DFT results

Q: What does GGA-PBE give for orthorhombic LaYRe₄Si₂C₂ [Amm2, No. 38]?
A: The volume is 16 Å³ per atom.

Q: What does PET-OMAD-S+D3(BJ) (machine-learned potential) give for Bi2As2Se3Te3 [Pm]?
A: The volume is 26 Å³ per atom.

Task: estimate the r²SCAN result for B6O [R-3m].
Answer: volume 7 Å³ per atom
When B6O (R-3m) is measured, the volume is 7.34 Å³/atom (diffraction).

Q: What does GGA-PBEsol give for orthorhombic Au₂PbP₂ [Cmcm, No. 63]?
A: The volume is 21 Å³ per atom.
When it is measured, the volume is 20.64 Å³/atom (diffraction).

Task: estimate the vdW-DF-cx result for orthorhombic W₂CrMoO₁₂ [Imm2, No. 44].
Answer: volume 14 Å³ per atom

Task: estimate the CHGNet 0.3.0 (machine-learned potential) result for Si3GeC4 [P-43m].
Answer: volume 11 Å³ per atom

Task: estimate the GGA-PBE result for tetragonal SnSi₅C₂ [P-42m, No. 111].
Answer: volume 16 Å³ per atom

Task: estimate the PET-OMAD-S (machine-learned potential) result for defect chalcopyrite cadmium gallium telluride.
Answer: volume 31 Å³ per atom
Experiment gives it a volume of 31.32 Å³/atom (diffraction).

Task: estimate the GGA-PBEsol result for Heusler LiPd₂Ge.
Answer: volume 13 Å³ per atom

Q: What does CHGNet 0.3.0 (machine-learned potential) give for Hf2TiN3 [Immm]?
A: The volume is 11 Å³ per atom.

Task: estimate the SevenNet-l3i5 (machine-learned potential) result for antifluorite dimagnesium stannide.
Answer: volume 26 Å³ per atom
Experiment gives it a volume of 25.73 Å³/atom (diffraction).

Task: estimate the GGA-PBE result for HfTiN2 [Pmmn].
Answer: volume 11 Å³ per atom

Q: What does LDA give for orthorhombic stannous selenide [Pnma, No. 62]?
A: The volume is 26 Å³ per atom.
In experiments on SnSe (Fm-3m), the volume is 27.27 Å³/atom (diffraction).

Task: estimate the LDA result for orthorhombic ZrHf₃O₈ [Cmmm, No. 65].
Answer: volume 12 Å³ per atom

Task: estimate the MACE-MPA-0 (machine-learned potential) result for antifluorite dipotassium monoxide [Fm-3m, No. 225].
Answer: volume 23 Å³ per atom
Experiment gives K2O (Fm-3m) a volume of 22.22 Å³/atom (diffraction).

Q: What does SevenNet-l3i5 (machine-learned potential) give for orthorhombic Hf₂ZrTaSi₈ [C222, No. 21]?
A: The volume is 16 Å³ per atom.

Q: What does PET-MAD-S 1.6 (machine-learned potential) give for HfTi2V2N5 [Immm]?
A: The volume is 10 Å³ per atom.

Task: estimate the GGA-PBE result for MgZnSnO4 [Pmc21].
Answer: volume 12 Å³ per atom

Task: estimate the r²SCAN+D3(BJ)-ATM result for cubic Zr₃TaC₄ [Pm-3m, No. 221].
Answer: volume 12 Å³ per atom

Task: estimate the PBE+D3(BJ) result for monoclinic TaWSe₄ [C2/m, No. 12].
Answer: volume 21 Å³ per atom

Q: What does GGA-PBE give for monoclinic TaW₂NbC₃ [Cm, No. 8]?
A: The volume is 12 Å³ per atom.

Q: What does GGA-PBE give for clausthalite (lead monoselenide)?
A: The volume is 30 Å³ per atom.
In experiments on PbSe (Fm-3m), the volume is 28.71 Å³/atom (diffraction).

Q: What does GGA-PBE give for triclinic In₆Al₅GaP₁₀As₂ [P1, No. 1]?
A: The volume is 24 Å³ per atom.

Task: estimate the EAM (force field) result for orthorhombic Fe₂PtNi [Pmmm, No. 47].
Answer: volume 12 Å³ per atom

Task: estimate the PET-OMat-S (machine-learned potential) result for monoclinic Y₂ScAl₂InN₆ [C2/m, No. 12].
Answer: volume 12 Å³ per atom

Q: What does r²SCAN give for monoclinic TiNbCN [C2/m, No. 12]?
A: The volume is 10 Å³ per atom.

Q: What does MACE-MPA-0 (machine-learned potential) give for ilmenite CdTiO3 [R-3]?
A: The volume is 12 Å³ per atom.
In the lab, CdTiO3 (R-3) shows a volume of 11.85 Å³/atom (diffraction).

Q: What does r²SCAN+D3(BJ) give for monoclinic HfPt₂SeS₄Te [Cm, No. 8]?
A: The volume is 22 Å³ per atom.

Task: estimate the GGA-PBE result for rhombohedral Ti₂CN [R-3m, No. 166].
Answer: volume 10 Å³ per atom

Task: estimate the optB88-vdW result for 1T-NbS2 [P-3m1].
Answer: volume 20 Å³ per atom

Q: What does GGA-PBE give for cubic Zn₄S₃O [P-43m, No. 215]?
A: The volume is 18 Å³ per atom.

Q: What does GGA-PBE give for hexagonal Y₄Sb₂S₃ [P-6m2, No. 187]?
A: The volume is 28 Å³ per atom.